Simulation summary

1. Si: the Si(001) surface with 2 Cl and 2 H added, structure 96384d: our DFT code (PBEsol) energy relative to the initial configuration 0.02 eV
2. intermetallic Pd4ZnGa2Al (space group P4/mmm): PBE density ρ 9.28 g cm⁻³, E_compound − E_competing phases 51 meV/atom, crystal binding energy relative to isolated atoms 3.72 eV atom⁻¹, DOS(E_F) 0.37 per eV per atom
3. 4H-ZnS (space group P63mc): HSE06 theoretical bandgap 3.5 eV [lab value: band gap = 3.85 eV (4H)]
4. CsYZnSe3 (cesium yttrium zinc selenide) (space group Cmcm): r2SCAN theoretical bandgap 2.6 eV [lab value: band gap = 2.29 eV ((001) face, optical)]
5. diamond (C) with 10^18.8 cm⁻³ of boron incorporated during growth at 900 °C: VASP (PBEsol) (remark: in holes, at the solubility limit) log10 of the doping limit in cm⁻³ 17.50
6. AlB2-type ThAl2: r2SCAN density ρ 6.75 g cm⁻³, crystal binding energy relative to isolated atoms 4.88 eV atom⁻¹, DOS(E_F) 0.153 per eV per atom [lab value: density = 6.84 g/cm³ (AlB2 type, powder, experimental density)]
7. PbAlF5 (space group C2/c): r2SCAN density ρ 5.98 g cm⁻³, E_compound − E_competing phases 34 meV/atom, crystal binding energy relative to isolated atoms 4.84 eV atom⁻¹
8. surface of H3CO–Si–Si(NH)–Cl dimers strained by +1.5%: VASP (PBE, initial state) ΔE_B(N 1s) -0.38 eV
9. LaIrInGe2 (space group P4/nmm): r2SCAN density ρ 9.12 g cm⁻³, E_compound − E_competing phases 31 meV/atom, crystal binding energy relative to isolated atoms 4.96 eV atom⁻¹, DOS(E_F) 0.30 per eV per atom
10. K2Zn3S4 (space group Ibam): r2SCAN ΔH_f -1.1 eV atom⁻¹
11. B2 ZrRu (space group Pm-3m), (110) surface: r2SCAN+rVV10 work function 4.3 eV
12. AlAs (thickness 1.5 um, dopant conc. 5E+15 cm-3): VASP (PBE) BV 58.4 V, impact-ionization threshold energy of electrons E_th,e 2.98 eV, electron drift velocity at breakdown 0.714 10⁷ cm/s
13. SiO2 molecular sieve with the ATO structure at 4 bar and 402 K, single-component Xe: VASP (PBE-TS) barrier to diffusion through the crystal 0.642 RT, log10 of the Henry's law constant in mmol/(g bar) 0.792
14. LaCuTe2 (lanthanum copper telluride) (space group P2_1/c): r2SCAN density ρ 6.70 g cm⁻³, E_compound − E_competing phases 31 meV/atom, crystal binding energy relative to isolated atoms 4.28 eV atom⁻¹
15. cubic perovskite LiSrH3: HSE06 theoretical bandgap 2.8 eV
16. CuGaO2:Mg ([Mg] = 10^19.7 cm⁻³, growth temperature 650 °C, anion share 0.55, Cu share 1): HSE06 defect energies in mass-action equilibrium log₁₀(p/cm⁻³) 17.37